We ran HSE06@PBE on the (112̄0) surface of germanium monosulfide (GeS) [R3m] (3.8 Å film) and found that its computed minimum direct band gap is 2.190 eV. When bulk GeS (Pnma) is measured, the smallest direct gap is 1.59 eV (single crystal, 295 K, photoreflectance).
When ordered SnSe₀.₇₅S₁.₂₅ [Cm] is calculated with PBE+D3, the computed minimum direct band gap is 1.075 eV. As measured, SnSe0.75S1.25 (alloy, P-3m1) has an optical gap of 1.71 eV (300 K, piezoreflectance).
We ran DFT (PBEsol) on the (112̄0) surface of Cs₂TiCl₃Br₃ [R3m] (7.4 Å film) and found that its computed minimum direct band gap is 1.913 eV.
When the (101̄0) surface of wurtzite zinc sulfide (16.2 Å film) is calculated with HSE06 hybrid DFT, the computed minimum direct band gap is 3.647 eV. As measured, bulk ZnS (P63mc) has a band gap of 3.87 eV.